First-principles data

Calculations on green phase BaSm<sub>2</sub>CuO<sub>5</sub> with DFT (LDA) yield an optical permittivity ε<sub>opt</sub> of 9.07. Calculations on 6H-perovskite Ba<sub>3</sub>ZnSb<sub>2</sub>O<sub>9</sub> with PBE0 yield an optical permittivity ε<sub>opt</sub> of 3.73. Calculations on monoclinic Na<sub>3</sub>AlF<sub>6</sub> with BLYP yield an optical permittivity ε<sub>opt</sub> of 1.86. With DFT-r2SCAN, we obtain for Pb5(PO4)3Cl (P63/m) an optical permittivity ε<sub>opt</sub> of 4.09. Calculations on rhombohedral B<sub>4</sub>C with r²SCAN+D3 yield an optical permittivity ε<sub>opt</sub> of 7.84. With DFT-HSE06, we obtain for T′-Nd<sub>2</sub>CuO<sub>4</sub> (#139) (geometry optimized at the r²SCAN+U level) (remark: on the structure from r²SCAN+U) an optical permittivity ε<sub>opt</sub> of 4.72. With B3LYP, we obtain for monoclinic LiNb<sub>3</sub>O<sub>8</sub> (#14) an optical permittivity ε<sub>opt</sub> of 4.74. Calculations on ScF3 (Pm-3m) (on the r2SCAN structure) with r²SCAN with independent particles and G0W0's gap yield an optical permittivity ε<sub>opt</sub> of 1.85. With BLYP, we obtain for α-NbO<sub>2</sub> an optical permittivity ε<sub>opt</sub> of 12.1. Measurements on it find an electronic permittivity of 7.2 (low-temperature phase (distorted rutile), in the basal plane, 298 K, IR reflectance oscillator fit). With r²SCAN+D3, we obtain for zinc blende AlAs an optical permittivity ε<sub>opt</sub> of 8.16. As measured, AlAs (F-43m) has an electronic permittivity of 8.16. With DFT-r2SCAN, we obtain for monoclinic ZnWO<sub>4</sub> an optical permittivity ε<sub>opt</sub> of 4.90. With PBE0, we obtain for monoclinic Nd<sub>2</sub>Ti<sub>2</sub>O<sub>7</sub> (#4) an optical permittivity ε<sub>opt</sub> of 4.64.